{"compound": "tetragonal Ca4GeS5", "space_group": "No. 79", "method": "PBEsol", "compression modulus [GPa]": 59}
{"compound": "orthorhombic Cs3TaS2Se2", "space_group": "No. 42", "method": "PBEsol", "compression modulus [GPa]": 16}
{"compound": "tetragonal MoRu3Al2", "space_group": "No. 123", "method": "PET-OMAD-S (machine-learned potential)", "compression modulus [GPa]": 230}
{"compound": "monoclinic Ba2SrIn2As4", "space_group": "No. 12", "method": "r2SCAN", "compression modulus [GPa]": 40}
{"compound": "tetragonal SrCaRh2Ge2", "space_group": "No. 99", "method": "PET-OMAD-S (machine-learned potential)", "compression modulus [GPa]": 54}
{"compound": "alpha-quartz SiO2", "measured": "bulk modulus 37.1 GPa (alpha-quartz, single crystal, ultrasonic)", "method": "r2SCAN", "compression modulus [GPa]": 38}
{"compound": "rhombohedral ZrNb3Ru", "space_group": "No. 160", "method": "PET-OMAD-S (machine-learned potential)", "compression modulus [GPa]": 167}
{"compound": "cubic LiScPdGe", "space_group": "No. 216", "method": "PBEsol", "compression modulus [GPa]": 110}
{"compound": "cubic CdSn3Te4", "space_group": "No. 221", "method": "MACE-MPA-0 (machine-learned potential)", "compression modulus [GPa]": 38}
{"compound": "monoclinic Sn3S4Se2", "space_group": "No. 12", "method": "SevenNet-l3i5+D3(BJ) (machine-learned potential)", "compression modulus [GPa]": 32}
{"compound": "Ta4FeZn", "space_group": "P4/mcc", "method": "PBEsol", "compression modulus [GPa]": 203}
{"compound": "orthorhombic ZnSnPAs", "space_group": "No. 24", "method": "PET-OMAD-S (machine-learned potential)", "compression modulus [GPa]": 64}